Calculated properties

[PBE0] Ga₃P₂As in I4̄m2: calculated band gap = 2.6 eV
[PBEsol+D3(BJ)] Zn3S2Se in P63mc: calculated band gap = 1.7 eV
[r²SCAN+rVV10] δ-titanium dihydride: calculated band gap = 0.0 eV [experimental value: band gap = 0 eV (metallic, no gap)]
[PBE+D3] 2H-CuInO2 in P63/mmc, -2% biaxial strain in the (0001) plane: calculated band gap = 0.3 eV
[GW (G0W0 from PBE)] strontium sulphide (SrS) in Fm3̄m, on the lattice of CaS: calculated band gap = 3.3 eV [experimental value: unstrained SrS (rock salt, Fm-3m): band gap = 4.3 eV (indirect)]
[PBEsol] Co₅Ni₂SiGe₃ in P6̄m2, at 3 GPa: calculated band gap = 0.0 eV
[GW (G0W0 from PBE)] InAlO₃ in P6₃/mmc: calculated band gap = 3.8 eV
[PBEsol] rock-salt scandium mononitride, -3.6% uniaxial strain along [110], other dimensions held: calculated band gap = 0.0 eV [experimental value: unstrained ScN (Fm-3m): band gap = 0.9 eV]
[HSE06@PBE] Ca₂SrP₂O₈ in R3̄m, +1.2% uniaxial strain along [0001]: calculated band gap = 7.5 eV
[PBE] WZr₂TiSi₄ in Pm, on the lattice of HfZr2TiSi4: calculated band gap = 0.0 eV
[PBEsol] TlInN₂ in Cm, +4.5% shear strain between [001] and [010]: calculated band gap = 0.0 eV
[HSE06@PBE] ZnCdTe2 in I-42d: calculated band gap = 1.8 eV
[PBE] Na₄H₃F in Pm3̄m, -1% uniaxial strain along [110]: calculated band gap = 3.9 eV
[PBE] orthorhombic-II hafnium dioxide, -2.25% biaxial strain in the (100) plane: calculated band gap = 3.1 eV [experimental value: unstrained HfO2 (monoclinic, P21/c): band gap = 5.8 eV]
[LDA (VWN)] Ag3Bi2SbS6 in P-3m1 (remark: doubtful: the gap is so narrow that the bands may be crossed or inverted): calculated band gap = 0.1 eV
[PBE] GaAlB₂N₄ in P3m1 (remark: doubtful: the gap is so narrow that the bands may be crossed or inverted): calculated band gap = 0.1 eV
[LDA] FeNiB in Ima2, at 4 GPa: calculated band gap = 0.0 eV
[PBEsol] BP in P63/mmc, -0.5% uniaxial strain along [1-100]: calculated band gap = 0.0 eV [experimental value: unstrained BP (F-43m): band gap = 2.1 eV]
[GW (G0W0 from LDA)] w-aluminium nitride, -2% uniaxial strain along [0001]: calculated band gap = 5.7 eV [experimental value: unstrained AlN (adamantine, P63mc): band gap = 6.2 eV (300 K)]
[LDA] Pd₅CoSi₂Ge in Amm2, -1% uniaxial strain along [100]: calculated band gap = 0.0 eV
[HSE06@PBE] TlGaSeTe in Fmmm, -1% uniaxial strain along [100]: calculated band gap = 0.8 eV
[HSE06] molybdenum(IV) sulfide (MoS₂), free-standing 2D crystal: calculated band gap = 2.4 eV
[r²SCAN] Ti₂S₂TeSe in P3m1: calculated band gap = 0.0 eV
[PBE0] CdI2-type nickel(IV) oxide, +0.5% biaxial strain in the (0001) plane: calculated band gap = 2.9 eV